tetragonal palladium aluminum germanide Pd7AlGe2 (I4/mmm), (100) surface plane, 6.0 Å slab by HISS => computed E_gap 0.0 eV
Rh2Ge, (100) film, about 11 Å thick by HSEsol => computed E_gap 0.0 eV
Sc3RhCu2, (10-10) film, about 8 Å thick ({211} on the underlying cubic axes) by HISS+SOC => computed E_gap 0.0 eV
tetragonal CdZn2STe2 (I-4m2), (100) surface plane, 4.2 Å slab by HISS => computed E_gap 2.8 eV
TiO2-II (Pbcn), (110) surface, 10.5 Å film by HSE06 => computed E_gap 4.3 eV; vs experiment: TiO2 (Pbcn): optical gap = 3.18 eV (nanostructure, roughly, taken as an indirect gap, at an unstated temperature, by EELS and diffuse reflectance, on a nanocrystalline powder)
orthorhombic ordered GaAs0.5Sb0.5 (Pmn21), (100) surface plane, 10.4 Å slab by HISS => computed E_gap 1.4 eV; vs experiment: bulk GaAs0.5Sb0.5 (alloy, F-43m): band gap = 0.81 eV
IrAsTe, film, in (010) orientation,, roughly 12 Å in thickness, outermost Te sites occupied by Se by GW (G0W0 from PBE) => computed E_gap 1.3 eV
tetragonal Mn2Fe5Al intermetallic (I4/mmm), (100) surface plane, 3.9 Å slab by HSE06 => computed E_gap 0.0 eV
MnRh2Sb (I4/mmm) by HSE06 => computed E_gap 0.0 eV
orthorhombic titanium ruthenium phosphide TiRu3P2 (Pmc21), (010) surface plane, 13.6 Å slab by r²SCAN => computed E_gap 0.0 eV
monoclinic titanium zinc antimonide Ti8ZnSb2 (C2/m), (100) surface plane, 13.5 Å slab by HSE06 => computed E_gap 0.0 eV
tetragonal cesium sodium mercury telluride CsNaHgTe2 (I-4m2) by GW (G0W0 from r2SCAN) => computed E_gap 1.4 eV
In4GaAs5 (R3m), (11-20) surface, 8.5 Å film by PBEsol => computed E_gap 0.9 eV; vs experiment: In0.8Ga0.2As (alloy, zinc blende, F-43m): band gap = 0.52 eV (film, 300 K, photoluminescence)
Ti4Fe (I4/m) by HSE06 => computed E_gap 0.0 eV
barium tin chloride Ba3SnCl2, film, in (010) orientation,, ~10 Å thick, indexed on the ordered crystal's axes, outermost Ba replaced by Pb by HSE06 => computed E_gap 0.0 eV
CaTi2Ga4 (I4/mmm), (100) surface, 6.8 Å film by HSE06 => computed E_gap 0.0 eV
stannite CuZn2InS4 by r²SCAN => computed E_gap 1.2 eV
RbNaTlBi intermetallic, film, in (11-20) orientation,, ~11 Å thick, indexed on the ordered crystal's axes, outermost Na replaced by In by HSE12s => computed E_gap 0.6 eV
rhombohedral HgZn4S2Te3 (R3m), (11-20) surface plane, 6.2 Å slab by PBEsol => computed E_gap 1.6 eV
tetragonal Nb2In5 intermetallic (P4/mbm) by HSE12s+SOC => computed E_gap 0.0 eV
trigonal strontium tin selenide SrSn2Se3 (P-3m1), (10-10) surface plane, 3.7 Å slab by HSEsol => computed E_gap 1.0 eV
monoclinic Mg2ZnCd3Se4Te2 (Cm) by PBEsol => computed E_gap 0.8 eV
cubic sodium calcium phosphide NaCaP (F-43m), (110) surface plane, 4.7 Å slab by PBEsol => computed E_gap 1.2 eV
monoclinic potassium calcium tin sulfide K2CaSn2S4 (C2/m), (010) surface plane, 4.0 Å slab by N12-SX => computed E_gap 2.2 eV